First-principles data

DFT-PBEsol run on NaHClBr(010) (Cm), 8.8 Å film finished: calculated direct band gap = 4.705 eV
HISS run on K2PtCl6-type TiK2Cl6(111), 22.5 Å film finished: calculated direct band gap = 4.190 eV
TM run on In2S2Se (C2/c) finished: calculated direct band gap = 0.585 eV
DFT (r2SCAN) run on AlBa2LiS4 (P21/m) finished: calculated direct band gap = 2.809 eV
HISS run on Ca5As4P4(010) (C2/m), 6.0 Å film finished: calculated direct band gap = 2.037 eV
HISS+SOC run on HfZr2S3Se3 (R3) finished: calculated direct band gap = 2.385 eV, directionally averaged hole effective mass (harmonic mean) = 0.329 mₑ
HSE12s run on AlAg2BO4(100) (I-4), 12.0 Å film finished: calculated direct band gap = 2.764 eV
hybrid DFT (HSE06) run on carbon nitride imide (HC2N3), (110) face, 11.6 Å film finished: calculated direct band gap = 4.795 eV
DFT (r2SCAN) run on Sn2GeSi(010) (P21/m), 8.6 Å film, hydrogen-capped finished: calculated direct band gap = 1.395 eV
DFT (LDA) run on Mg2SeTe(11-20) (R-3m), 10.0 Å film finished: calculated direct band gap = 0.304 eV
hybrid DFT (HSE06) run on Rb2TeCl2Br4(101) (I4/m), 12.2 Å film finished: calculated direct band gap = 3.164 eV
DFT (r2SCAN) run on InYSe2(11-20) (R3m), 4.0 Å film finished: calculated direct band gap = 2.409 eV
HSE12 run on monoclinic HfO2 (P21/c), (110) surface, 3.6 Å film finished: calculated direct band gap = 5.993 eV; vs experimental value: bulk HfO2 (monoclinic, P21/c): smallest direct gap = 5.61 eV (powder, 300 K, diffuse reflectance)
r2SCAN+SOC run on GaIn4N5(100) (Imm2), 5.2 Å film finished: calculated direct band gap = 0.832 eV; vs experimental value: Ga0.2In0.8N (alloy, P63mc): band gap = 0.98 eV (film, 10 K, photoluminescence)
HSE06+D3 run on Sn3S5Se (P31m), sheet, 2 layers finished: calculated direct band gap = 2.380 eV, directionally averaged hole effective mass (harmonic mean) = 0.448 mₑ
vdW-DF3-opt1 run on CdAuRbS2(001) (Pcca), 7.0 Å film finished: calculated direct band gap = 1.981 eV